DFT results

When tin niobate (SnNb2O6) (Pnma, no. 62) is calculated with hybrid DFT (HSE06), the computed electronic band gap is 2.4 eV. In experiments on SnNb2O6 (C2/c), the band gap is 2.4 eV.
When orthorhombic La4310 (Cmce, no. 64) is calculated with DFT (r2SCAN), the equilibrium crystal shape (ECS) elongation is 1.03, the flatness of the equilibrium crystal shape is 1.23, the largest {hkl} Wulff area fraction is 37 %, the weighted surface energy γ̄ (Wulff shape) is 1.229 J/m², the nanoparticle formation energy (size 5 nm) is -2.574 eV atom⁻¹ and the sphericity of the Wulff shape is 0.95.
We ran r2SCAN+rVV10 on Nb2Te2Se (C2/m) and found that its net magnetization is 0.0 μ_B/atom.
We ran DFT (r2SCAN) on a (011)-oriented surface of Cr4Al3Mg4LuS16 (P2/m, no. 10) and found that its γ_surf is 1.1 J/m².